formula & symmetry & method & remark & result & expt. \\
\hline
ScPd$_{5}$Ag$_{2}$ & I4/mmm, no. 139 & DFT (r2SCAN) & - & volume 15.9 Å³ per atom & - \\
Sr$_{2}$PdCu$_{3}$As$_{4}$ & P$\bar{4}$m2, no. 115 & DFT (r2SCAN) & - & wavelength (dip in reflectance) 550 nm; reflectance (dip in reflectance) 28 % & - \\
RbIn$_{2}$NpI$_{6}$ & R3, no. 146 & r²SCAN+rVV10 & - & effective density of valence states at 300 K 1e+19 per cm³; distance to the next valence band of its spin 0.11 eV; distance to the valence top of the other spin 0.19 eV & - \\
Cs$_{2}$OsF$_{6}$ & I4/mmm, no. 139 & DFT (r2SCAN) & - & nearest neighbours (Os–F) 1.91 Å; nearest neighbours (Cs–F) 3.19 Å & - \\
Nd(OH)Se & P2$_{1}$/m, no. 11 & DFT (r2SCAN) & 4f levels left out & calculated least direct gap 2.91 eV & - \\
La$_{4}$PdIn & C2/c, no. 15 & DFT (r2SCAN) & - & interband ε2 (3 eV) 8.2; interband ε2 (5 eV) 5.5 & - \\
scheelite-type LuVO$_{4}$ & - & GW (G0W0 from r²SCAN) & - & calculated least direct gap 4.53 eV; quasiparticle weight at valence top 0.74; quasiparticle weight at conduction bottom 0.74; calculated band gap with spin-orbit coupling 4.52 eV; calculated least direct gap with spin-orbit coupling 4.52 eV & LuVO4 (I41/amd): band gap 3.79 eV (normal-incidence reflectance maximum), band gap 3.8 eV (single crystal) \\
K$_{4}$V$_{2}$O$_{3}$(SO$_{4}$)$_{4}$ & P$\bar{1}$, no. 2 & DFT (r2SCAN) & - & calculated band gap 2.18 eV & - \\